Zn3SiGe2N6 in No. 12 by r2SCAN meta-GGA => average volume per atom 9.2 A^3/atom
Hf4Ti3N7 in No. 166 by DFT (PBEsol) => average volume per atom 10.5 A^3/atom
GaInN2 in R-3m by DFT (PBEsol) => average volume per atom 11.0 A^3/atom
B1 zirconium mononitride, -0.8% uniaxial strain along [001] by DFT (PBE) => average volume per atom 12.1 A^3/atom; vs measured: unstrained ZrN (Fm-3m): volume 11.99 Å³/atom (diffraction)
Au (gold) by DFT (PBE) => average volume per atom 18.2 A^3/atom; vs measured: volume 16.96 Å³/atom (diffraction)
W2S3Se in P3m1, +3% uniaxial strain along [11-20] by PBE+D3(BJ) => average volume per atom 18.3 A^3/atom
Rb2AgInCl6 double perovskite by DFT (PBEsol) => average volume per atom 27.4 A^3/atom
Ge3Si8C in No. 8, -4.5% uniaxial strain along [100] by GFN1-xTB (tight binding) => average volume per atom 20.9 A^3/atom
Ba3SrTe4 in No. 221, +1% uniaxial strain along [110] by DFT (PBEsol) => average volume per atom 40.7 A^3/atom
NbRu3O8 in Cmmm by GFN1-xTB (tight binding) => average volume per atom 10.7 A^3/atom
Mg2SiO4 (magnesium orthosilicate) in No. 227, -2% biaxial strain in the (001) plane by DFT (PBEsol) => average volume per atom 9.2 A^3/atom; vs measured: unstrained Mg2SiO4 (Fd-3m): volume 9.36 Å³/atom (diffraction)
rutile stannic oxide, +3% biaxial strain in the (001) plane by DFT (PBE) => average volume per atom 13.4 A^3/atom; vs measured: unstrained SnO2 (P42/mnm): volume 11.92 Å³/atom (diffraction)
Y2ScInN4 in No. 8, -1.5% uniaxial strain along [100] by DFT (PBE) => average volume per atom 13.5 A^3/atom
WRu2Co3 in No. 156 by MACE-MPA-0 (machine-learned potential) => average volume per atom 12.9 A^3/atom
Ag6CS in No. 187 by SevenNet-l3i5 (machine-learned potential) => average volume per atom 17.6 A^3/atom
MgZnSnO4 in No. 74, +2.4% biaxial strain in the (001) plane by rigid-ion Morse (force field) => average volume per atom 11.3 A^3/atom
Al2PAs in No. 115 by r2SCAN+D3(BJ) => average volume per atom 21.4 A^3/atom
LaSc2F9 in No. 65 by DFT (PBEsol) => average volume per atom 19.2 A^3/atom
Cu3Mg in P-3m1, at 2 GPa by MACE-MPA-0 (machine-learned potential) => average volume per atom 13.6 A^3/atom
wurtzite BP in P63mc by PET-OMAD-S (machine-learned potential) => average volume per atom 11.6 A^3/atom; vs measured: BP (F-43m): volume 11.68 Å³/atom (diffraction)
ZrTi3Si4 in No. 6 by MACE-MPA-0 (machine-learned potential) => average volume per atom 15.6 A^3/atom
HfZr2TiO8 in No. 21, +2.4% biaxial strain in the (001) plane by PW91 => average volume per atom 14.0 A^3/atom
Hg4Zn2Se3Te3 in Pm, +2% biaxial strain in the (100) plane by PET-OMat-S (machine-learned potential) => average volume per atom 31.9 A^3/atom
LaCu4Al8 in No. 139 by PET-MAD-S 1.6 (machine-learned potential) => average volume per atom 15.5 A^3/atom